First-principles data

With r2SCAN+rVV10, we obtain for CdTeO4 (F-43m) (at 1.5 GPa) a computed energy gap of 2.68 eV. With DFT-PBEsol, we obtain for Hf2Zr2CN2 (R3m) an enthalpy of formation of -1.40 eV atom⁻¹. With DFT-PBEsol, we obtain for Sc3TaO7 (C2221) (+0.8% biaxial strain in the (010) plane) an atomic volume of 11.7 Å3/atom. With LDA (VWN), we obtain for a two-dimensional (2D) nanosheet of molybdenum telluride (MoTe2) a computed smallest direct gap of 1.079 eV. Calculations on intermetallic Cu3Ag3Sn2 (P4mm) (-1.5% biaxial strain in the (001) plane) with DFT-r2SCAN yield an electronic DOS in a window of about ±0.2 eV centered on the Fermi energy of 0.269 states/eV per atom and an avg. in-plane stress (+ = tension) of -0.819 GPa. Calculations on wurtzite ZnS (P63mc) (-0.8% biaxial strain in the (0001) plane) with HSE06@PBE yield a computed energy gap of 3.47 eV. Experiment gives unstrained ZnS (2H, P63mc) a band gap of 3.91 eV (2 K, gap at Gamma). With DFT (LDA), we obtain for h-BN (P63/mmc) (-0.8% uniaxial strain along [1-100]) an elastic strain energy of 1.515 meV per atom and an applied uniaxial stress (σ > 0 for tension) of -6.939 GPa. Calculations on a two-dimensional (2D) nanosheet of WSSe (on the lattice of PtSSe) with HSE03 yield a computed energy gap of 0.00 eV. Calculations on Ruddlesden-Popper Ba2SnO4 (I4/mmm) (-3.6% biaxial strain in the (001) plane) with vdW-DF-C09 yield an atomic volume of 15.8 Å3/atom. Experiment gives unstrained Ba2SnO4 (I4/mmm) a volume of 16.17 Å³/atom (diffraction). Calculations on indium arsenide (InAs) (+2.4% biaxial strain in the (111) plane) with DFT-PBE yield a lowest ω_opt(Γ) (< 0 if imaginary) of 189.4 cm-1. With DFT-r2SCAN, we obtain for Li2SO (P6_3mc) a directional harmonic mean hole mass ⟨1/mh*⟩⁻¹ of 1.134 mₑ. Calculations on a two-dimensional (2D) nanosheet of ordered MgI0.5Br1.5 with GLLB-SC yield an electron effective mass m* of 0.35 mₑ. Calculations on calcium magnesium arsenide (CaMg2As2) (P-3m1) with PET-OMAD-S (machine-learned potential) yield an atomic volume of 22.9 Å3/atom. When it is measured, the volume is 23.26 Å³/atom (diffraction). With PET-OMAD-S (machine-learned potential), we obtain for zinc blende Si0.5Ge0.5 (F-43m) an isotropic shear modulus μ (Hill approximation) of 46.46 GPa, a Hill Young's modulus EH of 116.0 GPa and a relative total energy (R-3m phase taken as zero) of 0.92 meV per atom. Calculations on Eu2OTe (R-3m) with DFT-PBE yield a lattice parameter along the a axis of 4.004 Å, a c-axis length of 20.81 Å, a ρ_calc of 7.716 g/cm³, an avg. NN distance rNN of 2.786 Å, a minimum distance from O to its nearest neighbors of 2.664 Å and a longest O–neighbour distance in the first coordination sphere of 2.664 Å. With PET-MAD-S 1.6 (machine-learned potential), we obtain for WC-type TaAs (+1.5% biaxial strain in the (0001) plane) an atomic volume of 17.7 Å3/atom. With rigid-ion Morse (force field), we obtain for magnesium zirconium tin oxide (Mg4ZrSnO8) (P2/m) (+1.5% biaxial strain in the (001) plane) an atomic volume of 11.6 Å3/atom. Calculations on TiGeO4 (Cmmm) (+1% biaxial strain in the (100) plane) with PET-MAD-S 1.6 (machine-learned potential) yield an elastic strain energy of 3.436 meV per atom and an avg. in-plane stress (+ = tension) of 5.532 GPa. With PET-OMat-S (machine-learned potential), we obtain for Ge3C (C2/m) a bulk modulus of 92 GPa. With SevenNet-0 (machine-learned potential), we obtain for lanthanum molybdenum iron germanide (La2MoFeGe2) (P-4m2) (remark: doubtful: it relaxed to a cell whose proportions differ from the given one's by over 8%) a lowest ω_opt(Γ) (< 0 if imaginary) of 51.63 cm-1. With PET-OMAD-S (machine-learned potential), we obtain for lanthanum chromium oxide (La2CrO6) (I-42m) a lowest ω_opt(Γ) (< 0 if imaginary) of -65.49 cm-1. With DFT-PBE, we obtain for Sc3CoBC3 (Cm) (+1.5% uniaxial strain along [100], other dimensions held) an avg. NN distance rNN of 1.885 Å, a minimum distance from Co to its nearest neighbors of 2.092 Å and a longest Co–neighbour distance in the first coordination sphere of 2.212 Å. Calculations on gallium phosphide (GaP) (R-3m) with GW (G₀W₀@PBE) yield a computed smallest direct gap of 1.871 eV. Experimentally, GaP (F-43m) has a smallest direct gap of 2.78 eV (E0 end point of the alloy series). Calculations on Na6CSe (R-3m) with PET-OMat-S (machine-learned potential) yield an enthalpy of formation of 0.14 eV atom⁻¹. Calculations on chromium manganese selenide (CrMn2Se3) (C2/m) with DFT-HSE06 yield a magnetic moment of 0.17 μ_B/atom. Calculations on Ta4Ge3C (Pm) with DFT-PBE (remark: doubtful: the result may have an error that comes from the set-up or the analysis) yield an avg. 1NN shell distance (Ta site) of 2.658 Å. Calculations on intermetallic LiRuIn2 (Fm-3m) (+1.5% biaxial strain in the (110) plane) with DFT (LDA) yield an atomic volume of 16.5 Å3/atom. Experimentally, unstrained LiRuIn2 (Fm-3m) has a volume of 16.69 Å³/atom (diffraction). Calculations on Pb2InSbO6 (P4/mmm) with DFT-PBEsol yield a computed energy gap of 0.70 eV. Calculations on ordered InP0.5As0.5 (P-4m2) (+4.5% uniaxial strain along [001]) with GFN1-xTB (tight binding) yield an atomic volume of 27.5 Å3/atom. Calculations on lithium tantalum niobium oxide (Li2TaNbO6) (P4/mmm) with DFT-PBE yield an atomic volume of 12.4 Å3/atom. Calculations on ordered W0.75Mo0.25Se2 (Imm2) (-2.25% biaxial strain in the (010) plane, other dimensions held) with TPSS (remark: doubtful) yield an electron effective mass m* of 0.39 mₑ. With DFT-r2SCAN, we obtain for sodium chromium oxide (Na6Cr7O14) (R-3) a largest local spin magnetic moment μ_spin of 2.880 μB.